DFT results

## A15 V3Ir, point defect W_Ir, 1 in 8
vdW-DF3-opt2 results
remark: doubtful: it includes the strain energy of another functional's geometry
substitution energy: 1.74 eV

## RhCo2Al3 in P4/mmm, (110) surface, 6.1 Å film
DFT-r2SCAN results
density of states within about 0.2 eV of the Fermi level: 0.348 states/eV per atom
spin polarisation near the Fermi level: -17.38 %

## A15 Mo3Sn in Pm-3n, Ta substituting for Sn, 1 in 8
DFT-r2SCAN results
density of states within about 0.4 eV of the Fermi level: 0.584 states/eV per atom

## Al2AsSb in C2/m, Ge substituting for Sb, 1 in 18
PET-OMat-S (machine-learned potential) results
substitution energy: 0.20 eV

## trigonal YZnFeO6 in P312
SevenNet-l3i5 (machine-learned potential) results
volume: 11.9 Å³/atom

## monoclinic Ti4TaAl5 in P2/m
DFT-r2SCAN results
density of states within about 0.2 eV of the Fermi level: 0.711 states/eV per atom

## hexagonal Fr2RbSb in P6_3/mmc
DFT-PBEsol results
theoretical band gap: 0.00 eV

## (100) tetragonal EuRh2Ge2 surface in I4/mmm, 8.2 Å film
DFT-r2SCAN results
density of states within about 0.2 eV of the Fermi level: 0.889 states/eV per atom
spin polarisation near the Fermi level: 56.20 %
largest spin moment on one atom: 6.934 μB

## hexagonal Ru2IrCo in P-6m2
DFT-r2SCAN results
volume: 13.1 Å³/atom

## MgTi in P4/nmm, Zn substituting for Mg, 1 in 18
DFT-r2SCAN results
substitution energy: -0.29 eV

## Cd6NiPtAu4 in I4/mmm
optB88-vdW results
density of states within about 0.4 eV of the Fermi level: 0.367 states/eV per atom

## Cr4AlGeC2 in P-6m2, (11-20) surface, 7.1 Å film
SevenNet-l3i5 (machine-learned potential) results
surface energy: 2.29 J/m2

## MgB7 in Imma
DFT-r2SCAN results
lattice constant a: 5.957 Å
lattice constant b: 10.44 Å
lattice constant c: 8.100 Å
experiment: a = 5.977, b = 10.478, c = 8.124 Å (293 K, diffraction, on the paper's own axes)

## Mo2Sb3 in C2/m, (100) surface, 11.8 Å film
DFT (LDA) results
density of states within about 0.2 eV of the Fermi level: 0.542 states/eV per atom

## (100) monoclinic Pt7Sn3 surface in C2/m, 15.2 Å film
DFT-PBEsol results
density of states within about 0.2 eV of the Fermi level: 0.327 states/eV per atom

## Mg6STe5 in C2/m
N12 results
remark: doubtful
hole mass (harmonic mean over directions): 0.494 m_e

## orthorhombic Al4NPAs2 in Pmm2
DFT-r2SCAN results
formation energy: -0.70 eV/atom

## InAl4P5 in I-4, O substituting for P (next to 4 Al), 1 in 15
SCAN+rVV10 results
net spin moment of the cell: 0.999 μB
largest spin moment on one atom: 0.037 μB

## Ba2PtAuAl4, (010) film, about 8 Å thick (on the ordered crystal's own axes), with Sn for the outermost Al
DFT-PBEsol results
remark: doubtful
density of states within about 0.2 eV of the Fermi level: 0.444 states/eV per atom

## MgIn2Se4 in P-42m, neutral Cu interstitial, 28-atom cell, from the pure elements
DFT-r2SCAN results
formation energy: 0.95 eV

## Ge7C5 in Cm, Mn substituting for Ge (site 5 of 7), 1 in 21
MACE-MPA-0 (machine-learned potential) results
remark: doubtful: it relaxed to a cell whose proportions differ from the given one's by over 8%
substitution energy: -0.31 eV

## orthorhombic RuAl6 in Cmcm, point defect Pb_Al (site 3 of 3), 1 in 24
DFT-PBEsol results
substitution energy: 1.78 eV

## rhombohedral In3Al2Sb5 in R3m, point defect Si_Al (site 2 of 2), 1 in 8
DFT-PBEsol results
substitution energy: 1.26 eV

## monoclinic Nb4TeS5 in Cm
DFT-PBEsol results
mean distance from Te to its 4 nearest neighbours: 2.748 Å
mean distance from S to its 4 nearest neighbours: 2.515 Å